Calculated properties

HSE06 run on GaAl3SbAs3 (P3m1) finished: computed direct gap E_g,dir = 0.722 eV
PBEsol run on SnSb2O6 (P-31m) finished: volumetric mass density = 5.930 g/cc, nearest-neighbor distance averaged over all atoms = 2.066 angstrom, cell parameter a = 5.329 angstrom, lattice parameter c = 5.217 angstrom, average nearest-neighbor distance at the 6-coordinate Sn site = 2.493 angstrom
PET-OMat-S (machine-learned potential) run on CoF6Ir (R-3) finished: atomic volume = 13.3 Å³ per atom
r2SCAN run on Ba2TiSnO6 (P4/mmm), +1.5% uniaxial strain along [001] finished: cell parameter a = 4.059 angstrom, lattice parameter c = 8.236 angstrom, volumetric mass density = 6.574 g/cc, nearest-neighbor distance averaged over all atoms = 2.179 angstrom, minimum first-shell coordination distance d_min of Sn = 2.030 angstrom, longest center-to-vertex distance in the Sn coordination polyhedron = 2.135 angstrom
r²SCAN+D3(BJ) run on Au2Br6Te (R-3) finished: electron band mass = 0.46 m_0
PBEsol run on Ca2O8Si3 (C2/m), -0.5% biaxial strain in the (001) plane finished: strong optical absorption onset E_onset at 10 μm⁻¹ = 6.229 eV, optical reflectance for 589 nm light = 9.127 %, 589 nm refractive index = 1.866, optical extinction coefficient at a wavelength of 589 nm = 0.000, 193 nm refractive index = 2.211, optical extinction coefficient at a wavelength of 193 nm = 0.175
PET-OMat-S (machine-learned potential) run on Li2MgY3S6 (C2/m) (remark: without LO-TO splitting) finished: highest-frequency Γ mode without LO–TO splitting = 293 cm⁻¹
PBEsol run on Ba3In2O6 (I4/mmm), -1.6% biaxial strain in the (001) plane finished: atomic volume = 16.8 Å³ per atom; vs lab value: unstrained Ba3In2O6 (I4/mmm): volume 17.33 Å³/atom (diffraction)
HSE06 run on Al4Co2RhRu (I4/mmm), +0.75% biaxial strain in the (001) plane finished: density of electronic states g(E) within roughly 0.2 eV on either side of the Fermi level = 0.160 states/eV per atom, strain energy = 1.937 meV atom⁻¹, mean in-plane stress σ_∥ (positive = tensile) = 3.221 GPa
r²SCAN+D3(BJ) run on Co2S (Cmcm), +1.5% shear strain between [001] and [100] finished: density of electronic states g(E) within roughly 0.2 eV on either side of the Fermi level = 0.854 states/eV per atom, strain energy = 1.244 meV atom⁻¹, shear component of the stress tensor = 1.941 GPa
r²SCAN+D3(BJ) run on C7H8S (P21), at 4 GPa finished: computed band gap E_g = 3.55 eV
r²SCAN+rVV10 run on ordered In0.25Ga0.25Al0.5P0.5Sb0.25As0.25 (Cm), -1% biaxial strain in the (010) plane finished: computed direct gap E_g,dir = 0.402 eV
r2SCAN run on NbS2 (P63/mmc), started as P63/mmc finished: density of electronic states g(E) within roughly 0.4 eV on either side of the Fermi level = 0.575 states/eV per atom
r²SCAN+D3(BJ) run on SSe7Sn3Ti (P3m1), -0.75% biaxial strain in the (0001) plane finished: strain energy = 1.253 meV atom⁻¹, mean in-plane stress σ_∥ (positive = tensile) = -1.089 GPa
HSE06 run on Hg2Pb2SnTe5 (R3m) (remark: doubtful: it includes the strain energy of another functional's geometry) finished: ΔE_f = -0.26 eV atom⁻¹
LDA run on Ga2Tl (I4/mmm) finished: ΔE_f = 0.10 eV atom⁻¹
SevenNet-0 (machine-learned potential) run on Cu8Al3 (C2/m) finished: G_H = 29.50 GPa, VRH-averaged elastic modulus E = 82.19 GPa, Hill-averaged Poisson ratio = 0.393, longitudinal sound speed in the polycrystalline material = 4.843 km/s, transverse wave speed c_T in a polycrystalline solid = 2.032 km/s, Debye temperature derived from elastic moduli = 295.2 K
r²SCAN+rVV10+SOC run on In6SrZn4 (P-6m2) finished: atomic volume = 22.4 Å³ per atom
PBEsol run on Ba4Mo2SO7 (C2/m) finished: ΔE_f = -2.30 eV atom⁻¹
RPA@PBEsol run on CoMn2Pb (F-43m) (remark: doubtful: it includes the strain energy of another functional's geometry) finished: ΔE_f = 0.25 eV atom⁻¹
PET-OMat-S (machine-learned potential) run on ordered Ba0.25Sr0.5Ca0.25S (Cmmm), -3% biaxial strain in the (001) plane, other dimensions held finished: strain energy = 19.84 meV atom⁻¹, mean in-plane stress σ_∥ (positive = tensile) = -4.035 GPa
r2SCAN run on ordered VMn2Ge0.5Si0.5 (P4/mmm) finished: incompressibility = 253 GPa
HSE06 run on PtRh6 (C2/m) finished: computed band gap E_g = 0.00 eV
HSE06 run on Ga2HfPd9 (P4/mmm) (remark: without LO-TO splitting) finished: highest-frequency Γ mode without LO–TO splitting = 212 cm⁻¹